{"formula": "ThSi2-type YSi2", "case": "+1.5% uniaxial strain along [100]", "xc": "DFT (PBEsol)", "remark": "without LO-TO splitting", "highest Γ-point phonon frequency [cm-1]": 441}
{"formula": "MgLa2TiO6 (magnesium lanthanum titanium oxide)", "sg": "C2/m", "case": "-1.2% uniaxial strain along [001]", "lab value": "unstrained MgLa2TiO6 (P21/c): highest zone-centre phonon = 722.2 cm⁻¹ (powder, Raman)", "xc": "DFT (PBEsol)", "remark": "without LO-TO splitting", "highest Γ-point phonon frequency [cm-1]": 722}